Simulation summary

Calculations on NaBiTiSnO6 (R3) with SCAN yield a calculated Eg of 2.59 eV. With PW91, we obtain for NiHf2 (Fm-3m) a calculated Eg of 0.00 eV. In experiments on NiHf2 (C16, I4/mcm), the band gap is 0 eV (a metal, no gap). Calculations on B2 GdCd (using the CaCd cell parameters) with DFT-PBE yield a calculated Eg of 0.00 eV. Calculations on SbNbO4 (P2_1/c, No. 14) with DFT-PBEsol yield a calculated Eg of 2.02 eV. In the lab, SbNbO4 (Pna21) shows a band gap of 3.1 eV (powder, diffuse reflectance). Calculations on SnSe (Pnma) (on the lattice of SnS) with DFT-HSE06 yield a calculated Eg of 0.58 eV. As measured, unstrained SnSe (orthorhombic GeS type, Pnma) has a band gap of 0.9 eV. With DFT-r2SCAN, we obtain for V10Pb3Si3 (P-62m, No. 189) a calculated Eg of 0.00 eV. With DFT-PBEsol, we obtain for Ti3Ta3Al2C4 (P-3m1) a calculated Eg of 0.00 eV. With LDA (VWN), we obtain for ZrTi2Mo2N5 (C2/m, No. 12) (biaxial ε∥ = -3%, (001) plane) a calculated Eg of 0.00 eV. Calculations on LaPdInO4 (I4mm, No. 107) (at p = 16 GPa) with DFT-r2SCAN (remark: doubtful: so small a gap may close between the k-points) yield a calculated Eg of 0.08 eV. Calculations on BiTaS2Se2 (P3m1, No. 156) with DFT (LDA) yield a calculated Eg of 0.00 eV. Calculations on TiNiAl2 (I4/mmm) with DFT-PBEsol yield a calculated Eg of 0.00 eV. With DFT (LDA), we obtain for ordered Mg0.5Cd0.25Zn0.25S (I-42m, No. 121) (biaxial ε∥ = -2.4%, (001) plane) a calculated Eg of 2.12 eV. Calculations on Mg2AsI (R3m, No. 160) (at p = 2 GPa) with HSE06@PBE yield a calculated Eg of 1.60 eV. With DFT-PBE, we obtain for WMoN (R3m, No. 160) (at p = 6 GPa) a calculated Eg of 0.00 eV. Calculations on ordered Ge2.5Si0.5N4 (R-3m, No. 166) (uniaxial [1-100] strain of -2.4%) with HSE06@PBE yield a calculated Eg of 3.20 eV. With DFT-PBE, we obtain for La2ScAlO6 (I4/m, No. 87) (biaxial ε∥ = +2%, (001) plane) a calculated Eg of 3.72 eV.